First-principles data

Ag3Au intermetallic in Fm-3m was studied in PET-OMAD-S (machine-learned potential), where its elastic tensor component C11 equals 114.8 GPa, its elastic tensor component C12 equals 128.2 GPa and its elastic tensor component C44 equals 66.48 GPa. Within r2SCAN, B19 MoPt is found to have a mean density of states in a window of roughly ±0.2 eV centred on EF of 0.650 states/eV per atom, a ⟨vF⟩ of 4.072 10⁵ m/s, a free-carrier plasma energy averaged over all directions of 5.197 eV and a directionally averaged resistivity–mean free path product of 10.03 10⁻¹⁶ Ω m². Within PET-OMAD-S (machine-learned potential), Al2NP in P-4m2 is found to have a ΔEf of -0.8 eV per atom. Within r2SCAN, Mo2TaC2N in P-3m1 is found to have a mean density of states in a window of roughly ±0.2 eV centred on EF of 0.457 states/eV per atom, a G_Hill of 148.9 GPa, a modulus of elasticity (Hill average) of 389.1 GPa, an elastic tensor component C11 of 576.6 GPa, an elastic tensor component C12 of 202.5 GPa and an elastic tensor component C13 of 239.2 GPa. calcite-type NaNO3 (pressurized to 2.5 GPa) was studied in HSE06@PBE, where its computed band gap equals 5.3 eV. When unstrained Hf2Ge (I4/mcm) is measured, the band gap is 0 eV (metallic, no gap). Within r2SCAN, Hf2Ge in I4/mcm (+1.5% biaxial strain in the (001) plane, other dimensions held) is found to have a computed band gap of 0.0 eV. Within PBEsol, scandium indium gallium nitride (ScInGaN3) in P3m1 is found to have an a-axis length of 3.163 angstrom, a lattice constant c of 7.629 angstrom, a crystal density of 6.820 g/cm3, a mean NN distance of 2.204 angstrom, a shortest Ga nearest-neighbour distance of 2.167 angstrom and a d_max from Ga to its first coordination shell of 2.174 angstrom. Within PBEsol, TlSe-type TlInSe2 is found to have a bulk elastic modulus of 30 GPa. As measured, AgBr (phase not stated) at ambient pressure has a smallest direct gap of 4.44 eV (4.2 K, exciton peak plus binding energy, optical absorption). Within GW (G0W0@PBE), bromargyrite (AgBr) (pressurized to 6 GPa) is found to have a computed direct band gap of 4.245 eV. Within LDA, CsCl-type ScIr is found to have a computed band gap of 0.0 eV. Ti2CN in P4/mmm (constrained to the Zr2CN lattice) was studied in PBE, where its mean density of states in a window of roughly ±0.2 eV centred on EF equals 0.445 states/eV per atom and its ⟨vF⟩ equals 4.621 10⁵ m/s. When BAs (F-43m) is measured, the volume is 13.63 Å³/atom (diffraction). Within PET-OMat-S (machine-learned potential), cubic BAs in F-43m is found to have an atomic volume of 14 Å^3/atom.